DFT results

With PBEsol, we obtain for Cu2AgCo in Pmm2 (+1.6% uniaxial deformation along [001], cell otherwise fixed) (remark: doubtful) a uniaxial stress (tension positive) of 3.165 GPa.
Calculations on Cs2FCl in R-3m ((0001)-plane biaxial strain: +1.2%) with PBE+D3 yield an atomic volume of 36.5 Å³/atom.
Calculations on Sn2NP in R-3m with PBE yield an enthalpy of formation of 0.40 eV atom⁻¹.
With EAM (force field), we obtain for TiW in Cmmm (-2% biaxial strain in the (001) plane) an atomic volume of 16.3 Å³/atom.
Calculations on ordered Hf0.125Ti0.875N in P2/m ((100)-plane biaxial strain: -1%) with PET-OMAD-S (machine-learned potential) yield an atomic volume of 9.4 Å³/atom.
With r²SCAN+rVV10, we obtain for CdCl2 in R-3m a calculated min. direct gap of 4.261 eV. Measurements on it find a band gap of 6.4 eV (single crystal, near-normal-incidence reflectance).
Calculations on TaN in I4_1md (ε_biax = -1.5% in the (110) plane, all other strains zero) with r2SCAN yield a strain energy Es of 13.93 meV atom⁻¹ and an average in-plane normal stress (+ tensile, − compressive) of -14.34 GPa.
With PBE, we obtain for Au3AgSe2 in R-3m an atomic volume of 21.0 Å³/atom.